| crystal | symmetry | case | functional | remark | result | expt. |
|---|---|---|---|---|---|---|
| Zn2GeSiN4 | No. 7 | +0.75% biaxial strain in the (001) plane | DFT (PBEsol) | - | longest Ge–neighbour distance in the first coordination sphere 1.875 Å; perpendicular strain ε⊥ along the (001) normal -0.514 % | - |
| AuHO2 | - | freestanding sheet, -0.75% uniaxial strain along a shortest lattice vector | DFT (PBE) | - | unit-cell edge length b 4.600 Å; thickness between the outermost atoms 1.139 Å; distance from hydrogen to the closest atom in its first coordination shell 1.066 Å; longest H–neighbour distance in the first coordination sphere 1.066 Å; transverse in-plane strain ε_trans 0.274 % | - |
| SiS2 | P3121 | - | DFT (PBEsol) | without LO-TO splitting | maximum zone-center phonon frequency (no LO-TO splitting) 534 1/cm | SiS2 (bulk chain structure of edge-sharing tetrahedra, Ibam): highest zone-centre phonon = 630 cm⁻¹ (Raman) |
| LiIr | No. 187 | +2.25% shear strain between [0001] and [11-20] | LDA (VWN) | doubtful | average vF 5.089 10⁵ m/s | - |
| In2GaP3 | P3m1 | - | DFT (PBEsol) | - | heat of formation -0.2 eV atom⁻¹ | - |
| Ba2RuNbO6 | P4/mmm | at 7.5 GPa | DFT (PBEsol) | - | DOS within ~0.2 eV of EF 0.311 states/eV per atom; spin polarization near the Fermi level -17.37 %; largest on-site spin moment 0.530 μ_B | - |
| TaW | No. 65 | +1.2% biaxial strain in the (001) plane | LAK | - | DOS within ~0.2 eV of EF 0.728 states/eV per atom; average vF 6.190 10⁵ m/s; strain energy 5.238 meV atom⁻¹; mean in-plane stress (negative in compression) 4.059 GPa | - |
| WMoSe3Te | No. 156 | - | DFT (r2SCAN) | doubtful: it includes the strain energy of another functional's geometry | heat of formation -0.5 eV atom⁻¹ | - |
| HfSnTe4 | P2/m | - | DFT-LDA | doubtful: it includes the strain energy of another functional's geometry | heat of formation -0.4 eV atom⁻¹ | - |
| LaRu3Si2 | No. 191 | -2.4% biaxial strain in the (0001) plane | DFT (PBEsol) | - | lattice constant a 5.490 Å; cell parameter along the c axis 3.672 Å; volumetric mass density 8.631 g/cm3; mean NN distance 2.550 Å; distance from ruthenium to the closest atom in its first coordination shell 2.426 Å; longest Ru–neighbour distance in the first coordination sphere 2.426 Å | unstrained LaRu3Si2 (P6/mmm): a = 5.676, c = 3.558 Å (powder XRD at room temperature) |
| Mg3ZnO4 | No. 221 | +1% uniaxial strain along [110], other dimensions held | HSE06@PBE | - | computed bandgap 3.9 eV | - |
| PtSe | P42/mmc | - | DFT (r2SCAN) | - | volumetric mass density 10.51 g/cm3; mean NN distance 2.440 Å; lattice constant a 3.669 Å; cell parameter along the c axis 6.433 Å; ⟨dNN⟩ (Se site, 4-fold coordination) 2.440 Å | - |